Na2B12H12 (P21/c): theory against experiment

Volume
- calculated, r²SCAN: 9.83 Å³/atom
- experiment: 10.06 Å³/atom (293 K, diffraction)